PBEsol predicts that In₂GaSe₃ (Immm) has a near-Fermi-level density of states (DOS, window half-width ≈ 0.2 eV) of 0.352 states/eV per atom.

PW91 gives VTiSi (F4̄3m) a near-Fermi-level density of states (DOS, window half-width ≈ 0.2 eV) of 0.983 states/eV per atom, a mean magnitude of the group velocity on the Fermi surface of 3.498 10⁵ m/s, a degree of spin polarisation around EF of -21.41 % and a largest local spin magnetic moment μ_spin of 2.665 μ_B.

MACE-MPA-0 (machine-learned potential) predicts that zinc-blende SnC (F-43m) has a bulk modulus K of 134 GPa.

PBEsol gives ScAl₅N₆ (C2/m) (uniaxial strain ε = +1% along [010]) a hole effective mass (harmonic mean over directions) of 0.576 mₑ, an energy difference ΔE with respect to the unstrained lattice of 1.245 meV per atom and a uniaxial stress (tension positive) of 4.628 GPa.

PBEsol gives Cd₄Zn₂SSe₅ (P3m1) ((0001) biaxial strain, ε = -1.5%) a V/N of 25 Å³ per atom.

PET-OMAD-S (machine-learned potential) predicts that MoWO₅ (I4mm) (pressure: 20 GPa) has a V/N of 13 Å³ per atom.

revPBE+D3(BJ) gives Al₂AsSb (R3m) ((101̄0) biaxial strain, ε = +1.6%) (remark: without LO-TO splitting) a maximum zone-center phonon frequency (no LO-TO splitting) of 364 cm-1.

Tersoff (force field) predicts that quartz (SiO₂) (P3₂21) has a V/N of 14 Å³ per atom. When it is measured, the volume is 12.55 Å³/atom (diffraction).

PBE predicts that a sheet of TaS2 has a softest optical mode frequency at q = 0 (negative if unstable) of 213.8 cm-1.

PBE predicts that HfNbO₄ (Pmmn) has a theoretical density of 8.354 g/cm³, an average nearest-neighbor distance ⟨dNN⟩ of 2.050 Å, an a of 3.575 Å, a unit-cell parameter b of 3.592 Å, a lattice parameter c of 10.38 Å and a mean bond length between the Nb site and its 4 nearest neighbours of 2.039 Å.

PET-OMat-S (machine-learned potential) gives GdFePt (Imma) (+2.4% biaxial strain in the (001) plane) a V/N of 18 Å³ per atom.

EAM (force field) gives NiW₂ (Fm3̄m) (remark: doubtful: the cell is unstable against strain in DFT) a polycrystalline shear modulus in the Voigt-Reuss-Hill approximation of 40.31 GPa, a Hill-averaged Young's modulus of 113.1 GPa, a C11 of 252.5 GPa, a C12 of 165.0 GPa, a C44 of 38.17 GPa and an isotropic Poisson ratio (VRH) of 0.403.

PBEsol predicts that Ca₂Cr₂O₅ (Pbam) (+2% (001) biaxial strain, out-of-plane dimension fixed) (remark: not the ground state) has a largest local spin magnetic moment μ_spin of 2.205 μ_B, an energy difference ΔE with respect to the unstrained lattice of 7.455 meV per atom and an average in-plane normal stress (+ tensile, − compressive) of 4.988 GPa.

PBEsol predicts that Mg₄GeSiO₈ (P3m1) ((101̄0) biaxial strain, ε = +1.5%) has a hole effective mass (harmonic mean over directions) of 3.760 mₑ, an energy difference ΔE with respect to the unstrained lattice of 3.522 meV per atom and an average in-plane normal stress (+ tensile, − compressive) of 3.719 GPa.

PBEsol gives Cu2O (Pn-3m) (at 3 GPa) a V/N of 12 Å³ per atom. In experiments on Cu2O (Pn-3m) at ambient pressure, the volume is 12.96 Å³/atom (diffraction).

LAK predicts that SnGe (I4̄m2) has a near-Fermi-level density of states (DOS, window half-width ≈ 0.2 eV) of 0.041 states/eV per atom.

RPBE predicts that Ge₅Sn₃ (P3m1) has a near-Fermi-level density of states (DOS, window half-width ≈ 0.2 eV) of 0.057 states/eV per atom.

HSE06@PBE predicts that TaNbO₅ (Pmn2₁) (uniaxial strain ε = +1% along [010]) has a calculated Eg^dir of 4.702 eV.

r2SCAN+D3(BJ)-ATM predicts that Al4Se3S (P3m1) has a calculated Eg^dir of 2.768 eV.

GW (G0W0 from PBE) gives AgTaO3 (Pm-3m) (on the lattice of KTaO3) a calculated Eg^dir of 3.506 eV.

LDA gives Ru₂RhCo (P2/m) (under +3.38% shear between [100] and [010]) a near-Fermi-level density of states (DOS, window half-width ≈ 0.2 eV) of 1.135 states/eV per atom, a mean magnitude of the group velocity on the Fermi surface of 4.590 10⁵ m/s, an energy difference ΔE with respect to the unstrained lattice of 9.442 meV per atom and a tangential stress of 7.212 GPa.

MACE-MPA-0 (machine-learned potential) gives HfTiN₂ (C2/m) ((100) biaxial strain, ε = +3%) an energy difference ΔE with respect to the unstrained lattice of 25.20 meV per atom and an average in-plane normal stress (+ tensile, − compressive) of 12.46 GPa.

PBE predicts that a sheet of MoSe2 (+1% uniaxial strain along a shortest lattice vector) has a softest optical mode frequency at q = 0 (negative if unstable) of 161.3 cm-1.

PBE gives NaLiTa2S6 (R3) a ΔEf of -0.9 eV atom⁻¹.

PBE+D3(BJ) gives zinc-blende CdTe (F-43m) a V/N of 35 Å³ per atom. Experiment gives it a volume of 34.01 Å³/atom (diffraction).

LDA gives orthorhombic PVO₄ (Cmcm) (opposite spins on successive (001) layers) (remark: doubtful: it includes the strain energy of another functional's geometry) an energy difference E − EFM (reference initialized as FM) of -19.75 meV per V atom.

EAM (force field) predicts that NiAl₂ (P3̄m1) (-2.4% [0001] uniaxial strain, lateral dimensions fixed) (remark: without LO-TO splitting) has a maximum zone-center phonon frequency (no LO-TO splitting) of 356 cm-1.

revTPSS gives VO₂ (Pmc2₁) ((001) biaxial strain, ε = +1.5%) (remark: not the ground state) a V/N of 11 Å³ per atom. In the lab, unstrained VO2 (P21/c) shows a volume of 9.79 Å³/atom (diffraction).

rVV10 predicts that TiPBr (P-6m2) (-1.5% biaxial strain in the (0001) plane) has an energy difference ΔE with respect to the unstrained lattice of 4.750 meV per atom and an average in-plane normal stress (+ tensile, − compressive) of -2.228 GPa.

HSEsol predicts that PdSeS (Pca2₁) (+1.6% (001) biaxial strain, out-of-plane dimension fixed) has a calculated Eg^dir of 1.188 eV. Experiment gives unstrained PdSeS (alloy, Pbca) a band gap of 0.65 eV.

PBE gives Mo₂P₃F₃ (Cmmm) (pressure: 6 GPa) a calculated energy gap of 0.0 eV.

PBE gives In₅AlP₂As₄ (Pm) (-2.4% (001) biaxial strain, out-of-plane dimension fixed) an energy difference ΔE with respect to the unstrained lattice of 13.54 meV per atom and an average in-plane normal stress (+ tensile, − compressive) of -3.533 GPa.